Q: What does rev-vdW-DF2 give for SnPbSeTe (Pm)?
A: The volume is 31 Å³/atom.

Task: estimate the PBE result for Li4AgF5 (R-3m).
Answer: volume 10 Å³/atom

Task: estimate the r2SCANh+SOC result for ordered In0.5Al0.5N (P3m1).
Answer: calculated E_g^dir 1.892 eV
As measured, In0.5Al0.5N (alloy, wurtzite, P63mc) has an optical gap of 2.56 eV (film, sputtered on sapphire, degenerate n-type 10^20-10^21 cm-3, Burstein-Moss shifted).

Q: What does LDA give for MgGeO2 (P4/nmm)?
A: The formation energy is -1.8 eV atom⁻¹.

Task: estimate the PBE result for R8 Ge (R-3) (+1.6% biaxial strain in the (0001) plane).
Answer: ΔE vs. the undeformed cell 4.229 meV/atom and average in-plane stress (tensile positive) 1.921 GPa

Task: estimate the rev-vdW-DF2 result for SnGe3Se4 (Pm) (+0.75% uniaxial strain along [010]).
Answer: a-axis length 4.388 Å, b lattice parameter 3.993 Å, lattice constant c 11.22 Å, ρ 5.510 g/cm3, avg. NN distance r_NN 2.614 Å and shortest Ge nearest-neighbour distance 2.560 Å

Task: estimate the PET-OMat-S (machine-learned potential) result for CoPt (R-3m) (at a pressure of 4 GPa).
Answer: volume 13 Å³/atom
In the lab, CoPt (P4/mmm) at ambient pressure shows a volume of 13.34 Å³/atom (diffraction).

Q: What does PBEsol give for rock-salt VC (Fm-3m)?
A: The ρ is 5.992 g/cm3, the avg. NN distance r_NN is 2.059 Å, the a-axis length is 4.117 Å and the mean distance d_avg of the 6 nearest atoms from the V site is 2.059 Å.
Experimentally, it has a density of 5.71 g/cm³ (cubic) and a = 4.18 Å (NaCl type).

Q: What does GFN1-xTB (tight binding) give for Pd (Fm-3m)?
A: The polycrystalline shear modulus in the Voigt-Reuss-Hill approximation is 12.70 GPa, the Hill-averaged Young's modulus is 37.04 GPa, the c11 is 155.0 GPa, the c12 is 147.3 GPa, the c44 is 26.54 GPa and the Hill-averaged Poisson ratio is 0.459.
As measured, Pd (Fm-3m) has a shear modulus of 43 GPa (polycrystal), a Young's modulus of 121 GPa, a C11 of 227.1 GPa (single crystal, 300 K), a C12 of 176 GPa (fcc, 298 K), a C44 of 71.73 GPa (single crystal, 300 K) and a Poisson's ratio of 0.394 (fcc, 298 K, annealed).

Task: estimate the PBE+D3(BJ) result for SnPtSe4 (C2/m) ((100)-plane biaxial strain: -1.2%).
Answer: a-axis length 12.91 Å, b lattice parameter 3.765 Å, lattice constant c 6.499 Å, ρ 7.603 g/cm3, avg. NN distance r_NN 2.556 Å and shortest Se nearest-neighbour distance 2.521 Å

Q: What does PBE give for lanthanum lutetium oxide (P21/m)?
A: The volume is 15 Å³/atom.

Q: What does SevenNet-0+D3(BJ) (machine-learned potential) give for MgMnSe2 (P-4m2)?
A: The elastic-constant Debye temperature T_D is 193.5 K.